First-principles data

## GdGe39PSe32S7 in P1
DFT-HSE06 results
calculated band gap: 1.7 eV

## Sc3In(AsO4)4 in No. 115
DFT-r2SCAN results
K_0: 160 GPa

## La3PTe2 in No. 71
DFT-r2SCAN results
magnetic moment: 0.0 μ_B/atom

## Zr2VSi2 in No. 127, (221) slab
DFT-r2SCAN results
workfunction: 4.0 eV

## Ca3In4Ga2As6 in No. 12
DFT-HSE06 results
calculated smallest direct band-gap energy E_g,dir: 0.29 eV
calculated SOC-corrected band gap: 0.26 eV

## W7Mo4Tc2Pb in Cmcm
r2SCAN+rVV10 results
magnetic moment: 0.0 μ_B/atom

## Na2CrO3 in No. 9
DFT-r2SCAN results
remark: the magnetic order is undecided
maximum local moment m_max: 1.47 μB
saturation magnetization: 0.30 T
min(E_non-FM) − E_FM: 0.0 meV per magnetic atom

## Bi2O2Se in No. 139
r2SCAN+D4 results
modulus of elasticity in shear: 31 GPa
modulus of elasticity in tension: 83 GPa
experiment: Young's modulus 59.9 GPa

## Li12Ag12Cu10Se3I32 in No. 143
r2SCAN+rVV10 results
density: 4.90 g/cm³
energy above the convex hull of competing phases: 64 meV per atom
atomization energy per atom: 2.79 eV/atom
electronic density of states at the Fermi level N(E_F): 0.16 per eV per atom

## Ba2Hg5In in No. 59
DFT-r2SCAN results
modulus of elasticity in shear: 9 GPa
modulus of elasticity in tension: 25 GPa

## InOF in No. 59
optB86b-vdW results
calculated smallest direct band-gap energy E_g,dir: 1.61 eV

## Y3CBi in No. 65, (001) slab
DFT-r2SCAN results
surface energy: 0.9 J m⁻²

## Cs11La13N2Se3S20 in No. 6
DD-r2SCANH with spin-orbit coupling results
calculated band gap: 2.6 eV

## Li8Zn4GaGe2VS16 in No. 82, (112) slab
r2SCAN+rVV10 results
remark: from the mean of two faces 0.3 eV apart
semi-local DFT ionization potential (IP): 6.13 eV
E_vac − E_CBM (semilocal DFT): 4.54 eV

## BiCoO3 in R-3
r2SCAN+U results
magnetic moment: 0.0 μ_B/atom

## Be2SeS in No. 26
DFT-HSE06 results
average volume per atom: 16 Å³ per atom

## ZrCrGe in No. 62
DFT-r2SCAN results
E_f: -0.6 eV/atom

## TiSb2 in No. 140
r2SCAN+rVV10 results
K_0: 98 GPa
experiment: bulk modulus 91 GPa (CuAl2-type, resonant ultrasound spectroscopy)

## CoRuGa2 in No. 225
DFT-r2SCAN results
density: 9.80 g/cm³
energy above the convex hull of competing phases: 61 meV per atom
atomization energy per atom: 4.44 eV/atom
electronic density of states at the Fermi level N(E_F): 0.26 per eV per atom

## Ca8Mn15CoP16 in No. 1, (2-11) slab
DFT-r2SCAN results
remark: may be polar
surface energy: 1.2 J m⁻²

## SrCa3Hf4O12 in No. 146
DFT-r2SCAN results
magnetic moment: 0.0 μ_B/atom

## Cd2Cr3IrS8 in C2/m
DFT-HSE06 results
calculated smallest direct band-gap energy E_g,dir: 1.15 eV

## Nd2GaAlO6 in No. 14
DFT-HSE06 results
remark: 4f levels left out
calculated smallest direct band-gap energy E_g,dir: 6.29 eV

## Mn2HfO6 in P-31m
DFT-r2SCAN results
density: 6.94 g/cm³
energy above the convex hull of competing phases: -2 meV per atom
atomization energy per atom: 5.93 eV/atom

## SnPO4 in No. 15
DFT-HSE06 results
calculated smallest direct band-gap energy E_g,dir: 4.97 eV
calculated SOC-corrected band gap: 4.80 eV
density: 4.10 g/cm³
energy above the convex hull of competing phases: 21 meV per atom

## Ca2As2O7 in No. 4, (010) slab
DFT-r2SCAN results
surface energy: 0.7 J m⁻²

## BiIn2O2F5 in No. 36
r2SCAN+rVV10 results
magnetic moment: 0.0 μ_B/atom

## TlSbF6 in No. 148
DFT-HSE06 results
calculated smallest direct band-gap energy E_g,dir: 5.68 eV
calculated SOC-corrected band gap: 5.41 eV

## RaSnO3 in No. 194
DFT-r2SCAN results
density: 8.66 g/cm³
energy above the convex hull of competing phases: -25 meV per atom
atomization energy per atom: 5.01 eV/atom

## Ti2SiC in P63/mmc
DFT-r2SCAN results
E_f: -0.8 eV/atom

## Hf3Ti3C2N3 in No. 8, (131) slab
DFT-r2SCAN results
surface energy: 1.8 J m⁻²

## LiMgB15C3N12 in No. 148
DFT-r2SCAN results
magnetic moment: 0.0 μ_B/atom